C12H8Br2CuN4 in P-1
functional: vdW-DF-cx
remark: doubtful: the run may have ended in a false, metastable or unconverged electronic or spin state
largest on-site spin moment: 0.000 Bohr magnetons

CaSc2FeO6 in R-3
functional: SCAN
largest on-site spin moment: 1.752 Bohr magnetons

Ti5Ag3 in P4/mmm
functional: r2SCAN meta-GGA
remark: doubtful
largest on-site spin moment: 0.979 Bohr magnetons

C4H16Cl4FeN2 in P2_1/c, at 1 GPa
functional: rVV10
largest on-site spin moment: 3.351 Bohr magnetons

RbMgCrBr6 in P312
functional: DFT-LDA
largest on-site spin moment: 2.750 Bohr magnetons

MoAg2 in Immm
functional: HSE06 hybrid DFT
remark: doubtful
largest on-site spin moment: 1.432 Bohr magnetons

Sr2MnBr6 in R-3, on the lattice of Ca2MnBr6
functional: r2SCAN+rVV10
largest on-site spin moment: 4.492 Bohr magnetons

FeSeO4 in Cmcm
functional: HISS
remark: not the ground state; doubtful: it relaxed to a cell whose proportions differ from the given one's by over 8%
largest on-site spin moment: 4.218 Bohr magnetons

FrCrS2 in R-3m, spins parallel
functional: r2SCANh
largest on-site spin moment: 2.887 Bohr magnetons

FeSbO4 in I4_1md, -1.2% biaxial strain in the (001) plane
functional: r2SCAN meta-GGA
remark: doubtful: the result may have an error that comes from the set-up or the analysis
largest on-site spin moment: 3.993 Bohr magnetons

Rh2Ni3 in Immm, -1.5% biaxial strain in the (001) plane
functional: DFT (PBEsol)
remark: doubtful
largest on-site spin moment: 0.327 Bohr magnetons

wolframite-type NiMoO4 in P2/c, spins up-up-down
functional: TASK
largest on-site spin moment: 1.624 Bohr magnetons
lab value: NiMoO4 (C2/m): ordered moment = 1.45 μB (for Ni, 1.5 K, neutron powder diffraction)

TiMn2Pt in P4/mmm, spins up-up-down-down
functional: DFT (PBEsol)
largest on-site spin moment: 2.077 Bohr magnetons
E − E(FM start): 9.865 meV per Mn atom
D(E) averaged from about 0.4 eV below to about 0.4 eV above E_F: 1.173 states/eV per atom

ErAgTe2 in P-421m, at 4 GPa
functional: N12-SX
largest on-site spin moment: 2.984 Bohr magnetons

Sc2NiAlO6 in R3
functional: HSE06 hybrid DFT
largest on-site spin moment: 1.202 Bohr magnetons

Na2MnSnS4 in I-4, on the lattice of Na2MnSnSe4
functional: DD-PBE0
largest on-site spin moment: 4.404 Bohr magnetons
median of the optical transition energies: 6.747 eV

Ba2CoHgO4 in P2/m
functional: PBEsol+SOC
largest on-site spin moment: 2.342 Bohr magnetons
largest single-atom μ_orb (magnitude): 0.079 Bohr magnetons

Cs2MnF6 in P-3m1
functional: PBEsol+SOC
largest on-site spin moment: 2.694 Bohr magnetons
largest single-atom μ_orb (magnitude): 0.024 Bohr magnetons

SrMnSn in P4/nmm
functional: HSE06 hybrid DFT
largest on-site spin moment: 4.329 Bohr magnetons

KNiGaF6 in P312, spins up-up-down
functional: DFT (PBEsol)
largest on-site spin moment: 1.668 Bohr magnetons
energy relative to the FM-initialized state: -0.620 meV per Ni atom

Cs3MnCl5 in I4/mcm
functional: r2SCAN+rVV10
largest on-site spin moment: 4.373 Bohr magnetons

Ti4Pt7Ge6 in Im-3m, at 2.5 GPa
functional: HSE06 hybrid DFT
largest on-site spin moment: 1.364 Bohr magnetons

Ce2O3 in P-3m1, -3% biaxial strain in the (11-20) plane
functional: HSE06 hybrid DFT
largest on-site spin moment: 0.972 Bohr magnetons

SrMnIn3 in Pm-3m
functional: AK13
largest on-site spin moment: 3.204 Bohr magnetons

Mn2NiO8 in P-3, spins up-up-down
functional: LDA+U
largest on-site spin moment: 1.526 Bohr magnetons
energy relative to the FM-initialized state: 3.010 meV per Ni atom

C14H26NiO6 in P-1
functional: HISS
largest on-site spin moment: 1.771 Bohr magnetons

CuAlF6 in P-3
functional: SCAN+rVV10
largest on-site spin moment: 1.128 Bohr magnetons

Mg2VO3 in Immm
functional: LAK
largest on-site spin moment: 2.539 Bohr magnetons

MnS in P6_3mc, on the lattice of MgS
functional: HSE12s
largest on-site spin moment: 4.598 Bohr magnetons
lab value: unstrained MnS (wurtzite, P63mc): ordered moment = 5 μB (for Mn)

Nd2O3 in P-3m1
functional: PBEsol0
largest on-site spin moment: 2.822 Bohr magnetons
lab value: ordered moment = 1.87 μB (trigonal A-type, ceramic, for Nd, 0.28 K, neutron powder diffraction)

K2Li2MoO4 in C2/m
functional: N12
largest on-site spin moment: 1.586 Bohr magnetons

CdCr2VO6 in R3
functional: mTASK
largest on-site spin moment: 3.151 Bohr magnetons